Simulation summary

Compound & Symmetry & Case & Method & Remark & Result & experimental value \\
\hline
zincblende AlSb & - & - & GGA-PBE & - & heat of formation -0.17 eV/atom & formation enthalpy = -12.44 kcal/mol (sphalerite, 298 K, extrapolated from 800 K with constant ΔCp, solid-electrolyte emf) \\
hexagonal SnC7 & P-6m2, No. 187 & - & GFN1-xTB (tight binding) & doubtful: it relaxed to a cell whose proportions differ from the given one's by over 8%; without LO-TO splitting & ω_max(Γ) 2031 cm-1 & - \\
rhombohedral Ta2MoVC4 & R-3m, No. 166 & - & PET-OMAD-S (machine-learned potential) & - & frequency of the lowest Γ-point optical mode (negative values denote imaginary frequencies) 82.46 cm-1 & - \\
chlorargyrite (AgCl) & - & - & PBE+D3 & - & volume 21.1 Å³ per atom & volume = 21.33 Å³/atom (diffraction) \\
tetragonal W7Mo & P-4m2, No. 115 & ε_[001] = +0.8%, uniaxial & PET-OMAD-S (machine-learned potential) & - & volume 16.0 Å³ per atom & - \\
YFeCu & Imma & +2% biaxial strain in the (001) plane & GGA-PBEsol & - & density of states within about 0.2 eV of the Fermi energy 1.295 states/eV per atom; spin polarisation in the vicinity of the Fermi level -53.01 %; largest single-site spin moment (m_max) 1.865 μ_B & - \\
monoclinic LuV4Co3O12 & C2/m, No. 12 & - & PBE+U & - & largest single-site spin moment (m_max) 2.690 μ_B & - \\
ferroelectric orthorhombic HfO2 & - & - & r2SCAN meta-GGA & - & total energy with respect to the P21/c structure 20.63 meV atom⁻¹ & - \\
orthorhombic Y5Fe2Co3Ga & Cmcm, No. 63 & - & GGA-PBE & - & heat of formation -0.23 eV/atom & - \\
orthorhombic InS & Pnnm & - & WC & - & volume 23.0 Å³ per atom & volume = 23.29 Å³/atom (diffraction) \\
L10 NiCu & P4/mmm & - & GGA-PBEsol & - & ρλ along the c-axis 8.898 10⁻¹⁶ Ω m² & - \\
cinnabar HgTe & - & - & r2SCAN meta-GGA & doubtful & average high-frequency dielectric constant 12.21 & HgTe (zincblende, F-43m): electronic permittivity = 14 \\